Relaxed structures from a DFT study of interstitial Pd in Sb2Se3 (Pnma)

They can include metastable forms and reference structures, such as a clean host or a free molecule. Learned potentials proposed many of the starting structures, and made any amorphous part.

A periodic cell (PdSb24Se36, charge +2), relaxed in r2SCAN+rVV10 with forces of up to 0.15 eV/Å left:
61
Lattice="0 0 -11.609 0 -11.9659 0 -12.0115 0 0" pbc="T T T"
Sb -4.31 -4.642 -11.241
Sb -4.211 -8.644 -11.073
Sb -4.409 -0.64 -11.122
Se -10.5 -5.234 -10.963
Se -10.599 -1.279 -10.981
Se -10.415 -9.378 -10.933
Pd -8.407 -10.703 -10.266
Se -6.738 -4.776 -10.197
Se -6.569 -8.64 -9.954
Se -6.83 -0.695 -9.991
Sb -11.767 -3.268 -9.652
Sb -11.83 -11.278 -9.608
Sb -11.583 -7.234 -9.512
Se -3.417 -6.684 -9.362
Se -3.611 -2.704 -9.411
Se -3.451 -10.739 -9.321
Se -9.585 -11.189 -8.108
Se -9.561 -3.226 -8.075
Se -9.419 -7.223 -8.018
Sb -5.654 -10.718 -7.789
Sb -5.615 -6.743 -7.83
Sb -5.721 -2.808 -7.69
Se -0.655 -9.173 -7.283
Se -0.613 -5.255 -7.346
Se -0.67 -1.214 -7.315
Se -4.475 -8.698 -6.414
Se -4.427 -4.685 -6.395
Se -4.5 -0.794 -6.43
Sb -10.249 -5.234 -6.27
Sb -10.304 -9.189 -6.188
Sb -10.326 -1.377 -6.221
Sb -1.744 -11.214 -5.381
Sb -1.723 -7.175 -5.406
Se -7.516 -10.831 -5.281
Sb -1.742 -3.228 -5.297
Se -7.545 -6.776 -5.196
Se -7.565 -2.868 -5.188
Se -11.398 -11.185 -4.29
Se -11.349 -7.191 -4.326
Se -11.299 -3.203 -4.339
Sb -6.321 -8.798 -3.97
Sb -6.277 -0.85 -4.003
Sb -6.337 -4.84 -3.796
Se -2.523 -9.16 -3.602
Se -2.525 -1.23 -3.565
Se -2.463 -5.181 -3.537
Se -8.624 -8.755 -2.457
Se -8.6 -0.877 -2.443
Se -8.548 -4.821 -2.239
Sb -0.367 -9.172 -2.119
Sb -0.326 -5.174 -1.89
Sb -0.362 -1.168 -1.934
Se -5.314 -10.731 -1.666
Se -5.353 -6.799 -1.53
Se -5.397 -2.73 -1.487
Sb -7.782 -10.777 -1.093
Se -1.552 -11.117 -0.655
Se -1.467 -7.183 -0.621
Se -1.579 -3.179 -0.604
Sb -7.802 -2.832 -0.483
Sb -7.688 -6.746 -0.398

A periodic cell (PdSb24Se36, charge +2, atomic moments summing to 1.5 μB), relaxed in r2SCAN+rVV10:
61
Lattice="0 0 -11.609 0 -11.9659 0 -12.0115 0 0" pbc="T T T"
Sb -4.3 -4.98 -11.231
Sb -4.347 -8.997 -11.103
Sb -4.367 -0.967 -11.116
Se -10.422 -9.142 -10.898
Se -10.461 -5.004 -10.933
Se -10.423 -0.87 -10.902
Pd -8.474 -10.985 -10.301
Se -6.723 -5.003 -10.198
Se -6.75 -8.996 -9.981
Se -6.752 -0.992 -9.979
Sb -11.598 -7.003 -9.554
Sb -11.832 -10.979 -9.53
Sb -11.599 -2.992 -9.544
Se -3.529 -7.001 -9.392
Se -3.539 -2.981 -9.397
Se -3.466 -10.975 -9.323
Se -9.622 -10.968 -7.97
Se -9.455 -6.99 -8
Se -9.458 -2.969 -7.995
Sb -5.644 -10.954 -7.773
Sb -5.671 -6.943 -7.762
Sb -5.668 -3.01 -7.754
Se -0.614 -4.97 -7.358
Se -0.645 -8.942 -7.252
Se -0.647 -1.005 -7.248
Se -4.468 -8.909 -6.417
Se -4.424 -4.966 -6.437
Se -4.468 -1.021 -6.421
Sb -10.267 -4.98 -6.241
Sb -10.301 -8.889 -6.138
Sb -10.303 -1.06 -6.137
Sb -1.745 -10.937 -5.359
Se -7.504 -11.025 -5.255
Sb -1.756 -6.925 -5.316
Sb -1.767 -2.977 -5.316
Se -7.531 -6.968 -5.213
Se -7.537 -3.092 -5.207
Se -11.405 -10.953 -4.264
Se -11.37 -6.941 -4.292
Se -11.381 -3.007 -4.291
Sb -6.283 -8.985 -3.988
Sb -6.281 -1.066 -3.984
Sb -6.329 -5.021 -3.813
Se -2.513 -8.928 -3.548
Se -2.499 -4.963 -3.499
Se -2.534 -0.991 -3.546
Se -8.616 -8.893 -2.505
Se -8.614 -1.123 -2.501
Se -8.55 -5.007 -2.263
Sb -0.366 -8.942 -1.978
Sb -0.384 -0.941 -1.987
Sb -0.358 -4.935 -1.861
Se -5.343 -10.986 -1.68
Se -5.396 -7.034 -1.491
Se -5.395 -2.968 -1.483
Sb -7.836 -10.992 -1.159
Se -1.575 -10.915 -0.627
Se -1.523 -6.952 -0.559
Se -1.528 -2.914 -0.559
Sb -7.772 -6.976 -0.46
Sb -7.783 -3.054 -0.469

A periodic cell (PdSb24Se36, charge +4), relaxed in r2SCAN+rVV10:
61
Lattice="0 0 -11.609 0 -11.9659 0 -12.0115 0 0" pbc="T T T"
Sb -4.327 -5.008 -11.242
Sb -4.36 -9.043 -11.075
Sb -4.406 -0.981 -11.087
Se -10.341 -9.24 -10.896
Se -10.443 -4.994 -10.914
Se -10.366 -0.765 -10.92
Pd -8.502 -10.997 -10.382
Se -6.757 -5.033 -10.211
Se -6.808 -9.063 -9.961
Se -6.836 -0.958 -9.951
Sb -11.845 -10.964 -9.477
Sb -11.506 -6.972 -9.46
Sb -11.524 -2.999 -9.462
Se -3.577 -7.044 -9.39
Se -3.601 -2.995 -9.398
Se -3.471 -11.004 -9.309
Se -9.559 -10.98 -8.041
Se -9.361 -7.007 -7.971
Se -9.373 -2.957 -7.981
Sb -5.646 -10.972 -7.731
Sb -5.684 -6.961 -7.717
Sb -5.691 -3.04 -7.698
Se -0.505 -4.996 -7.51
Se -0.603 -8.932 -7.266
Se -0.616 -1.022 -7.273
Se -4.457 -8.913 -6.398
Se -4.432 -4.988 -6.437
Se -4.459 -1.057 -6.407
Sb -10.191 -4.969 -6.251
Sb -10.273 -8.87 -6.105
Sb -10.283 -1.074 -6.121
Sb -1.705 -10.941 -5.398
Se -7.476 -11.054 -5.265
Sb -1.732 -6.938 -5.288
Sb -1.752 -2.974 -5.279
Se -7.53 -6.996 -5.162
Se -7.543 -3.097 -5.157
Se -11.387 -10.969 -4.274
Se -11.314 -6.943 -4.327
Se -11.33 -3.017 -4.338
Sb -6.249 -9.014 -3.995
Sb -6.239 -1.078 -3.995
Sb -6.334 -5.04 -3.734
Se -2.489 -8.925 -3.573
Se -2.515 -1.012 -3.57
Se -2.457 -4.977 -3.49
Se -8.621 -8.947 -2.516
Se -8.614 -1.115 -2.505
Se -8.571 -5.037 -2.252
Sb -0.36 -8.961 -1.983
Sb -0.388 -0.949 -1.97
Sb -0.339 -4.947 -1.782
Se -5.34 -11.009 -1.679
Se -5.412 -7.064 -1.492
Se -5.418 -2.997 -1.471
Sb -7.816 -11.012 -1.23
Se -1.589 -10.929 -0.648
Sb -7.783 -7 -0.454
Se -1.493 -6.979 -0.53
Sb -7.808 -3.103 -0.454
Se -1.534 -2.915 -0.542

A periodic cell (PdSb24Se36), relaxed in r2SCAN+rVV10:
61
Lattice="0 0 -11.609 0 -11.9659 0 -12.0115 0 0" pbc="T T T"
Sb -4.263 -4.969 -11.182
Sb -4.246 -0.972 -11.16
Sb -4.265 -8.969 -11.143
Se -10.528 -9.011 -10.995
Se -10.494 -5.02 -10.972
Se -10.532 -1.024 -10.988
Se -6.663 -4.986 -10.158
Se -6.638 -8.743 -10.062
Se -6.613 -1.245 -10.078
Sb -11.778 -10.994 -9.687
Sb -11.706 -7.006 -9.629
Sb -11.714 -3.02 -9.635
Pd -7.502 -11.001 -9.441
Se -3.489 -10.963 -9.36
Se -3.435 -6.946 -9.369
Se -3.433 -3.012 -9.371
Se -9.607 -10.969 -8.072
Se -9.52 -6.995 -8.074
Se -9.522 -2.997 -8.085
Sb -5.596 -6.92 -7.767
Sb -5.597 -3.012 -7.769
Sb -5.616 -10.949 -7.612
Se -0.642 -8.965 -7.289
Se -0.64 -4.98 -7.3
Se -0.642 -0.996 -7.301
Se -4.414 -8.841 -6.379
Se -4.398 -4.959 -6.364
Se -4.42 -1.065 -6.387
Sb -10.266 -4.996 -6.265
Sb -10.267 -1.05 -6.264
Sb -10.276 -8.941 -6.234
Sb -1.743 -6.96 -5.356
Sb -1.739 -2.98 -5.368
Sb -1.725 -10.945 -5.348
Se -7.533 -10.999 -5.176
Se -7.534 -7.014 -5.199
Se -7.537 -3.01 -5.207
Se -11.359 -10.969 -4.31
Se -11.348 -6.964 -4.33
Se -11.351 -2.996 -4.332
Sb -6.347 -8.978 -3.827
Sb -6.358 -5.009 -3.846
Sb -6.36 -1.038 -3.835
Se -2.48 -4.968 -3.551
Se -2.493 -0.991 -3.558
Se -2.487 -8.952 -3.55
Se -8.57 -8.944 -2.314
Se -8.575 -4.995 -2.323
Se -8.581 -1.042 -2.309
Sb -0.314 -8.927 -1.979
Sb -0.314 -4.949 -1.974
Sb -0.324 -0.968 -1.996
Se -5.387 -6.98 -1.532
Se -5.385 -2.996 -1.523
Se -5.448 -10.969 -1.417
Se -1.539 -10.923 -0.674
Se -1.532 -6.927 -0.643
Se -1.531 -2.959 -0.645
Sb -7.915 -10.985 -0.544
Sb -7.777 -6.95 -0.495
Sb -7.782 -3.051 -0.498

A periodic cell (PdSb24Se36, charge +1, atomic moments summing to 0.8 μB), relaxed in r2SCAN+rVV10:
61
Lattice="0 0 -11.609 0 -11.9659 0 -12.0115 0 0" pbc="T T T"
Sb -4.284 -4.689 -11.237
Sb -4.238 -8.688 -11.117
Sb -4.383 -0.687 -11.145
Se -10.482 -5.227 -10.973
Se -10.552 -1.259 -10.953
Se -10.435 -9.31 -10.907
Pd -8.336 -10.617 -10.177
Se -6.703 -4.787 -10.196
Se -6.583 -8.642 -9.955
Se -6.777 -0.741 -10.028
Sb -11.801 -11.26 -9.596
Sb -11.617 -7.228 -9.571
Sb -11.733 -3.257 -9.645
Se -3.423 -6.73 -9.386
Se -3.542 -2.741 -9.421
Se -3.457 -10.758 -9.342
Se -9.554 -3.219 -8.052
Se -9.601 -11.19 -8.032
Se -9.475 -7.192 -8.013
Sb -5.647 -10.733 -7.805
Sb -5.621 -6.757 -7.841
Sb -5.678 -2.799 -7.755
Se -0.664 -9.156 -7.276
Se -0.656 -5.204 -7.282
Se -0.671 -1.202 -7.292
Se -4.473 -8.719 -6.43
Se -4.413 -4.703 -6.422
Se -4.482 -0.796 -6.441
Sb -10.31 -9.199 -6.192
Sb -10.281 -5.224 -6.239
Sb -10.324 -1.343 -6.2
Sb -1.752 -11.195 -5.359
Sb -1.749 -7.177 -5.377
Se -7.524 -10.842 -5.259
Sb -1.758 -3.233 -5.318
Se -7.527 -6.784 -5.241
Se -7.535 -2.899 -5.245
Se -11.394 -11.172 -4.285
Se -11.383 -7.175 -4.293
Se -11.351 -3.192 -4.283
Sb -6.337 -8.806 -3.951
Sb -6.298 -0.878 -3.985
Sb -6.317 -4.848 -3.86
Se -2.531 -9.152 -3.565
Se -2.499 -5.171 -3.529
Se -2.527 -1.191 -3.546
Se -8.62 -8.716 -2.463
Se -8.603 -0.966 -2.491
Se -8.527 -4.829 -2.27
Sb -0.368 -9.143 -2.061
Sb -0.369 -1.148 -1.951
Sb -0.335 -5.156 -1.936
Se -5.364 -10.755 -1.662
Se -5.346 -6.813 -1.54
Se -5.37 -2.755 -1.51
Sb -7.857 -10.809 -1.051
Se -1.547 -11.101 -0.625
Se -1.492 -7.156 -0.612
Se -1.557 -3.158 -0.611
Sb -7.774 -2.826 -0.509
Sb -7.701 -6.753 -0.448

A periodic cell (PdSb24Se36, charge +3, atomic moments summing to 0.8 μB), relaxed in r2SCAN+rVV10:
61
Lattice="0 0 -11.609 0 -11.9659 0 -12.0115 0 0" pbc="T T T"
Sb -4.305 -4.989 -11.238
Sb -4.323 -9.004 -11.061
Sb -4.382 -0.978 -11.09
Se -10.406 -9.202 -10.91
Se -10.456 -5.009 -10.921
Se -10.444 -0.867 -10.926
Pd -8.52 -10.991 -10.355
Se -6.732 -5.022 -10.199
Se -6.74 -9.007 -9.965
Se -6.793 -0.983 -9.971
Sb -11.847 -10.991 -9.515
Sb -11.566 -7 -9.496
Sb -11.586 -3.005 -9.523
Se -3.529 -7.002 -9.371
Se -3.573 -2.993 -9.39
Se -3.456 -10.994 -9.306
Se -9.569 -10.99 -8.056
Se -9.404 -7.015 -7.997
Se -9.426 -2.971 -8.008
Sb -5.647 -10.966 -7.762
Sb -5.661 -6.954 -7.729
Sb -5.68 -3.037 -7.709
Se -0.558 -5.008 -7.418
Se -0.618 -8.953 -7.262
Se -0.634 -1.021 -7.262
Se -4.459 -8.922 -6.403
Se -4.426 -4.975 -6.404
Se -4.466 -1.043 -6.415
Sb -10.219 -4.983 -6.262
Sb -10.28 -8.88 -6.129
Sb -10.292 -1.092 -6.145
Sb -1.715 -10.95 -5.372
Se -7.486 -11.043 -5.268
Sb -1.732 -6.937 -5.308
Sb -1.746 -2.988 -5.294
Se -7.535 -7.002 -5.17
Se -7.542 -3.085 -5.164
Se -11.385 -10.971 -4.268
Se -11.317 -6.961 -4.331
Se -11.324 -3.013 -4.336
Sb -6.257 -9.015 -3.992
Sb -6.25 -1.066 -3.99
Sb -6.336 -5.038 -3.752
Se -2.486 -8.931 -3.561
Se -2.513 -1.022 -3.56
Se -2.447 -4.979 -3.491
Se -8.603 -8.953 -2.48
Se -8.602 -1.099 -2.472
Se -8.563 -5.035 -2.245
Sb -0.351 -8.959 -1.974
Sb -0.371 -0.947 -1.967
Sb -0.32 -4.948 -1.805
Se -5.321 -10.996 -1.657
Se -5.393 -7.05 -1.488
Se -5.406 -2.988 -1.471
Sb -7.788 -11.009 -1.168
Se -1.584 -10.926 -0.645
Se -1.525 -2.929 -0.553
Se -1.5 -6.964 -0.55
Sb -7.756 -6.994 -0.428
Sb -7.792 -3.094 -0.44

A periodic cell (PdSb24Se36, charge -2), relaxed in r2SCAN+rVV10 with forces of up to 0.11 eV/Å left:
61
Lattice="0 0 -11.609 0 -11.9659 0 -12.0115 0 0" pbc="T T T"
Sb -4.29 -4.881 -11.272
Sb -4.299 -1.073 -11.274
Se -10.428 -8.989 -11.162
Se -10.329 -1.182 -11.167
Se -10.335 -4.916 -11.093
Sb -3.91 -8.959 -10.992
Se -6.504 -8.971 -10.08
Se -6.628 -4.999 -10.118
Se -6.639 -0.992 -10.107
Sb -12.006 -10.747 -10.016
Sb -12.002 -7.228 -9.983
Sb -11.627 -3.018 -9.886
Se -3.469 -2.985 -9.389
Se -3.466 -11.041 -9.262
Se -3.457 -6.896 -9.263
Pd -1.775 -8.99 -9.193
Se -9.64 -10.895 -8.124
Se -9.626 -7.069 -8.114
Se -9.523 -2.981 -8.07
Sb -5.727 -10.921 -7.775
Sb -5.713 -6.961 -7.766
Sb -5.641 -2.963 -7.78
Se -0.711 -5.018 -7.266
Se -0.731 -0.926 -7.245
Se -0.698 -8.965 -6.894
Se -4.501 -8.939 -6.422
Sb -10.295 -5.038 -6.37
Se -4.474 -4.946 -6.421
Sb -10.302 -0.97 -6.37
Se -4.479 -0.961 -6.438
Sb -10.141 -8.991 -6.342
Sb -1.747 -2.972 -5.38
Sb -1.787 -11.006 -5.286
Sb -1.778 -6.894 -5.284
Se -7.534 -3.022 -5.175
Se -7.508 -11.026 -5.149
Se -7.521 -7.001 -5.143
Se -11.353 -2.98 -4.391
Se -11.427 -10.995 -4.177
Se -11.408 -6.921 -4.194
Sb -6.332 -9.008 -3.8
Sb -6.337 -5.001 -3.794
Sb -6.308 -1.043 -3.803
Se -2.575 -8.942 -3.479
Se -2.484 -4.883 -3.464
Se -2.501 -1.066 -3.47
Se -8.484 -0.99 -2.253
Se -8.496 -8.983 -2.242
Sb -0.285 -8.952 -2.194
Se -8.518 -5.002 -2.245
Sb -0.217 -4.888 -2.014
Sb -0.23 -1.06 -2.037
Se -5.308 -10.982 -1.54
Se -5.31 -6.97 -1.546
Se -5.345 -2.98 -1.463
Se -1.481 -10.996 -0.749
Se -1.482 -6.895 -0.721
Se -1.504 -2.976 -0.559
Sb -7.65 -10.974 -0.425
Sb -7.632 -7.024 -0.405
Sb -7.971 -3.017 -0.4

A periodic cell (PdSb24Se36, charge -1, atomic moments summing to 0.6 μB), relaxed in r2SCAN+rVV10 with forces of up to 0.11 eV/Å left:
61
Lattice="0 0 -11.609 0 -11.9659 0 -12.0115 0 0" pbc="T T T"
Sb -4.266 -1.05 -11.258
Sb -4.264 -4.906 -11.239
Se -10.419 -9.017 -11.117
Sb -4.064 -8.96 -11.063
Se -10.387 -4.969 -11.07
Se -10.375 -1.141 -11.093
Se -6.552 -8.968 -10.092
Se -6.616 -4.989 -10.111
Se -6.619 -0.988 -10.11
Sb -11.954 -10.824 -9.96
Sb -11.929 -7.179 -9.951
Sb -11.668 -3.033 -9.869
Se -3.462 -2.982 -9.384
Se -3.457 -11.009 -9.295
Se -3.447 -6.928 -9.296
Pd -1.746 -8.994 -9.188
Se -9.634 -10.916 -8.121
Se -9.621 -7.048 -8.116
Se -9.536 -3 -8.088
Sb -5.691 -10.926 -7.751
Sb -5.638 -2.959 -7.798
Sb -5.679 -6.957 -7.749
Se -0.72 -5.011 -7.261
Se -0.726 -0.943 -7.259
Se -0.67 -8.951 -6.934
Se -4.47 -8.938 -6.414
Sb -10.299 -5.029 -6.371
Se -4.471 -4.942 -6.421
Sb -10.301 -0.988 -6.376
Se -4.47 -0.962 -6.433
Sb -10.131 -8.995 -6.334
Sb -1.746 -2.963 -5.392
Sb -1.782 -10.986 -5.299
Sb -1.783 -6.893 -5.29
Se -7.514 -11.015 -5.16
Se -7.522 -7.002 -5.158
Se -7.548 -3.019 -5.188
Se -11.373 -2.981 -4.35
Se -11.416 -10.991 -4.212
Se -11.413 -6.927 -4.207
Sb -6.33 -9.004 -3.798
Sb -6.359 -4.997 -3.817
Sb -6.332 -1.042 -3.825
Se -2.558 -8.952 -3.484
Se -2.512 -4.897 -3.482
Se -2.506 -1.038 -3.486
Se -8.493 -8.979 -2.241
Sb -0.282 -8.956 -2.172
Se -8.52 -4.989 -2.23
Se -8.496 -1.002 -2.244
Sb -0.26 -4.914 -2.054
Sb -0.257 -1.036 -2.057
Se -5.309 -10.972 -1.53
Se -5.315 -6.974 -1.528
Se -5.344 -2.975 -1.455
Se -1.472 -10.973 -0.712
Se -1.475 -6.924 -0.7
Se -1.509 -2.966 -0.59
Sb -7.664 -10.982 -0.433
Sb -7.659 -7.004 -0.416
Sb -7.85 -3.006 -0.404

A periodic cell (PdSb24Se36, charge +1, atomic moments summing to 0.8 μB), relaxed in r2SCAN+rVV10:
61
Lattice="0 0 -11.609 0 -11.9659 0 -12.0115 0 0" pbc="T T T"
Sb -4.251 -4.997 -11.164
Sb -4.246 -0.94 -11.155
Sb -4.244 -8.946 -11.147
Se -10.404 -9.005 -11.018
Se -10.433 -5.098 -10.975
Se -10.418 -0.964 -10.973
Se -6.619 -8.958 -10.092
Se -6.621 -4.979 -10.101
Se -6.623 -0.982 -10.101
Sb -11.611 -3.012 -9.783
Sb -11.661 -10.953 -9.65
Sb -11.669 -7.061 -9.635
Se -3.437 -10.958 -9.338
Se -3.431 -6.953 -9.339
Se -3.526 -2.977 -9.332
Se -9.492 -10.933 -8.052
Se -9.507 -3.009 -8.059
Se -9.501 -7.043 -8.042
Pd -1.405 -2.983 -7.885
Sb -5.625 -10.933 -7.781
Sb -5.617 -6.942 -7.779
Sb -5.696 -2.951 -7.718
Se -0.622 -0.731 -7.357
Se -0.621 -5.249 -7.326
Se -0.677 -8.981 -7.201
Se -4.45 -8.934 -6.413
Se -4.483 -4.929 -6.387
Se -4.491 -0.958 -6.387
Sb -10.227 -5.019 -6.276
Sb -10.236 -1.004 -6.296
Sb -10.264 -9.002 -6.206
Sb -1.782 -10.914 -5.288
Sb -1.763 -7.046 -5.289
Se -7.55 -10.978 -5.183
Se -7.547 -7.012 -5.187
Se -7.562 -3.014 -5.158
Sb -1.778 -3.013 -5.164
Se -11.384 -10.997 -4.289
Se -11.37 -6.979 -4.28
Se -11.344 -2.999 -4.345
Sb -6.371 -8.992 -3.829
Sb -6.374 -5.011 -3.824
Sb -6.38 -1.008 -3.819
Se -2.494 -8.979 -3.463
Se -2.481 -4.978 -3.457
Se -2.504 -1.022 -3.476
Se -8.525 -8.971 -2.241
Se -8.542 -4.985 -2.233
Se -8.543 -0.989 -2.229
Sb -0.26 -8.965 -1.953
Sb -0.225 -5 -1.96
Sb -0.261 -0.976 -1.969
Se -5.323 -10.95 -1.483
Se -5.335 -6.979 -1.491
Se -5.339 -2.981 -1.507
Se -1.498 -10.971 -0.647
Se -1.493 -6.945 -0.647
Se -1.426 -2.984 -0.565
Sb -7.715 -10.967 -0.442
Sb -7.725 -6.983 -0.436
Sb -7.703 -2.996 -0.444

A periodic cell (PdSb24Se36, charge +1, atomic moments summing to 0.8 μB), relaxed in r2SCAN+rVV10 with forces of up to 0.13 eV/Å left:
61
Lattice="0 0 -11.609 0 -11.9659 0 -12.0115 0 0" pbc="T T T"
Sb -4.275 -4.976 -11.226
Sb -4.275 -8.947 -11.091
Sb -4.32 -0.981 -11.121
Se -10.471 -5.018 -10.951
Se -10.462 -9.086 -10.916
Se -10.471 -0.975 -10.92
Pd -8.571 -10.953 -10.28
Se -6.692 -5.002 -10.183
Se -6.66 -8.969 -10
Se -6.698 -0.993 -10.012
Sb -11.79 -10.999 -9.559
Sb -11.656 -7.007 -9.59
Sb -11.667 -3.018 -9.609
Se -3.463 -6.958 -9.362
Se -3.5 -2.992 -9.382
Se -3.445 -10.967 -9.323
Se -9.603 -10.968 -7.97
Se -9.508 -6.979 -8.011
Se -9.518 -2.991 -8.018
Sb -5.647 -10.946 -7.821
Sb -5.646 -6.948 -7.788
Sb -5.656 -2.996 -7.783
Se -0.668 -8.95 -7.255
Se -0.664 -4.977 -7.277
Se -0.672 -0.999 -7.247
Se -4.473 -8.924 -6.426
Se -4.431 -4.953 -6.405
Se -4.481 -1.004 -6.435
Sb -10.32 -8.889 -6.158
Sb -10.291 -4.979 -6.23
Sb -10.324 -1.079 -6.163
Sb -1.764 -10.938 -5.336
Sb -1.778 -6.921 -5.332
Sb -1.789 -2.986 -5.327
Se -7.516 -11.024 -5.25
Se -7.54 -6.987 -5.223
Se -7.543 -3.083 -5.208
Se -11.411 -10.957 -4.261
Se -11.391 -6.956 -4.293
Se -11.396 -2.991 -4.288
Sb -6.293 -8.996 -3.984
Sb -6.289 -1.058 -3.977
Sb -6.335 -5.027 -3.833
Se -2.53 -8.936 -3.534
Se -2.506 -4.962 -3.501
Se -2.532 -0.986 -3.533
Se -8.592 -8.908 -2.461
Se -8.592 -1.107 -2.457
Se -8.536 -5.011 -2.246
Sb -0.368 -8.942 -1.98
Sb -0.372 -0.939 -1.968
Sb -0.345 -4.938 -1.896
Se -5.315 -10.976 -1.652
Se -5.368 -7.022 -1.489
Se -5.37 -2.973 -1.483
Sb -7.799 -10.991 -1.068
Se -1.562 -10.911 -0.61
Se -1.53 -6.936 -0.584
Se -1.536 -2.937 -0.581
Sb -7.756 -3.04 -0.454
Sb -7.736 -6.991 -0.433

A periodic cell (PdSb24Se36), relaxed in r2SCAN+rVV10 with forces of up to 0.15 eV/Å left:
61
Lattice="0 0 -11.609 0 -11.9659 0 -12.0115 0 0" pbc="T T T"
Pd -0.166 -8.296 -11.456
Sb -4.237 -8.975 -11.185
Sb -4.251 -1 -11.172
Sb -4.299 -4.998 -11.139
Se -10.415 -1.123 -10.997
Se -10.6 -4.949 -10.935
Se -10.076 -9.301 -10.809
Se -6.616 -8.992 -10.134
Se -6.694 -4.981 -10.06
Se -6.625 -0.998 -10.102
Sb -11.57 -11.06 -9.693
Sb -11.75 -2.951 -9.666
Se -3.424 -10.964 -9.379
Se -3.495 -6.973 -9.354
Sb -11.822 -6.769 -9.418
Se -3.459 -2.984 -9.342
Se -9.561 -7.029 -8.087
Se -9.495 -11.082 -7.962
Se -9.559 -3.02 -8.049
Sb -5.603 -10.939 -7.805
Sb -5.662 -6.943 -7.786
Sb -5.635 -2.953 -7.8
Se -0.673 -8.991 -7.275
Se -0.681 -4.928 -7.269
Se -0.648 -1.006 -7.21
Se -4.47 -8.936 -6.421
Se -4.5 -4.961 -6.421
Se -4.458 -0.958 -6.415
Sb -10.281 -9.024 -6.272
Sb -10.283 -5 -6.237
Sb -10.25 -1.11 -6.22
Sb -1.775 -11.012 -5.414
Sb -1.791 -6.963 -5.369
Sb -1.779 -2.968 -5.319
Se -7.531 -11 -5.175
Se -7.59 -7.017 -5.186
Se -7.561 -3.029 -5.183
Se -11.395 -11.023 -4.301
Se -11.406 -6.98 -4.331
Se -11.397 -3.059 -4.305
Sb -6.389 -9.007 -3.829
Sb -6.433 -5.025 -3.805
Sb -6.378 -1.037 -3.801
Se -2.515 -8.965 -3.569
Se -2.567 -4.96 -3.556
Se -2.493 -0.993 -3.515
Sb -0.202 -9.099 -2.363
Se -8.558 -1.011 -2.259
Se -8.549 -8.987 -2.241
Se -8.599 -4.996 -2.22
Sb -0.304 -1.054 -1.98
Sb -0.457 -4.992 -1.897
Se -5.311 -10.976 -1.558
Se -5.412 -6.968 -1.46
Se -5.376 -2.993 -1.512
Se -1.376 -10.938 -0.7
Se -1.898 -6.824 -0.742
Se -1.583 -2.927 -0.588
Sb -7.71 -10.966 -0.477
Sb -7.786 -6.987 -0.413
Sb -7.746 -2.988 -0.438

A periodic cell (PdSb24Se36), relaxed in r2SCAN+rVV10:
61
Lattice="0 0 -11.609 0 -11.9659 0 -12.0115 0 0" pbc="T T T"
Sb -4.365 -9.195 -11.381
Sb -4.27 -4.997 -11.237
Sb -4.291 -1.092 -11.145
Se -10.495 -9.033 -11.016
Se -10.487 -5.034 -10.962
Se -10.491 -1.023 -11.015
Se -6.677 -8.984 -10.192
Se -6.639 -5.053 -10.165
Se -6.698 -1.038 -10.156
Sb -11.682 -11.023 -9.63
Sb -11.67 -7.02 -9.61
Sb -11.698 -3.027 -9.629
Se -3.301 -7.092 -9.518
Se -3.556 -10.999 -9.438
Se -3.526 -3.067 -9.345
Se -9.52 -10.989 -8.091
Se -9.492 -7.021 -8.066
Se -9.525 -3.012 -8.083
Sb -5.396 -7.037 -7.868
Sb -5.737 -10.941 -7.821
Sb -5.714 -2.913 -7.718
Pd -3.163 -5.794 -7.387
Se -0.617 -4.95 -7.425
Se -0.644 -8.989 -7.292
Se -0.648 -1.001 -7.339
Se -4.46 -9.08 -6.465
Se -4.533 -0.896 -6.493
Sb -10.258 -9.009 -6.271
Sb -10.284 -1.045 -6.271
Sb -10.266 -5.015 -6.233
Se -4.475 -4.383 -5.945
Sb -1.73 -10.981 -5.394
Se -7.494 -7.01 -5.253
Sb -1.768 -7.04 -5.296
Sb -1.734 -3.01 -5.312
Se -7.603 -11.015 -5.228
Se -7.618 -3.009 -5.197
Se -11.37 -11.002 -4.338
Se -11.33 -6.981 -4.335
Se -11.299 -3.016 -4.321
Sb -6.441 -1.042 -3.887
Sb -6.439 -9.003 -3.841
Sb -6.47 -5.047 -3.742
Se -2.534 -1.02 -3.571
Se -2.509 -9.022 -3.538
Se -2.443 -4.997 -3.516
Se -8.596 -9.012 -2.278
Se -8.567 -1.026 -2.258
Se -8.661 -5.01 -2.246
Sb -0.297 -8.972 -1.967
Sb -0.256 -4.971 -1.98
Sb -0.355 -0.984 -2.003
Se -5.428 -7.01 -1.592
Se -5.414 -11.028 -1.509
Se -5.402 -3.03 -1.523
Se -1.552 -10.941 -0.662
Se -1.488 -6.956 -0.681
Se -1.53 -2.978 -0.66
Sb -7.785 -7.017 -0.451
Sb -7.834 -11.021 -0.438
Sb -7.779 -3.046 -0.433
